First-principles data

[DFT-r2SCAN] Ba2BiSbO6 (R-3): average volume per atom = 15.7 Å3/atom [measured: volume = 15.66 Å³/atom (diffraction)]
[r2SCAN+rVV10] AuInO₂ (R-3m, No. 166): average volume per atom = 14.6 Å3/atom
[DFT-r2SCAN] Mg₂SiTe₄ (I-4, No. 82): average volume per atom = 32.9 Å3/atom
[r2SCAN+rVV10] Nb₂SiTe₄ (P2₁/c, No. 14), spin-paired calculation: average volume per atom = 26.1 Å3/atom
[r2SCANh] K₂AgAuS₂ (C2/m, No. 12): average volume per atom = 30.1 Å3/atom
[r2SCAN+rVV10] TmRhTe (F-43m, No. 216): average volume per atom = 21.8 Å3/atom
[r2SCAN+U] ZnNi₃F₈ (R-3, No. 148): average volume per atom = 10.2 Å3/atom
[DFT-PBEsol] Be₁₂SiB₆ (Cm, No. 8): average volume per atom = 7.8 Å3/atom
[DFT-r2SCAN] CdMn₄S₅ (I4/m, No. 87): average volume per atom = 17.9 Å3/atom
[DFT-r2SCAN] GaGeNbO₆ (I-4, No. 82): average volume per atom = 10.3 Å3/atom
[DFT-r2SCAN] CaSiTeO₆ (P312, No. 149): average volume per atom = 11.8 Å3/atom
[DFT-r2SCAN] SrNiAl₂ (Cmcm, No. 63): average volume per atom = 20.9 Å3/atom
[r2SCAN+rVV10] K₃NbO₄ (P-1, No. 2): average volume per atom = 15.8 Å3/atom
[DFT-r2SCAN] KBaSr₂Ca₄Nb₈O₂₄ (Pmmm, No. 47): average volume per atom = 12.8 Å3/atom
[DFT-r2SCAN] PbLaSn₂SiP₃S₁₂ (P1, No. 1): average volume per atom = 23.8 Å3/atom
[DFT-r2SCAN] Na2BiSbSe4 (Cm): average volume per atom = 26.7 Å3/atom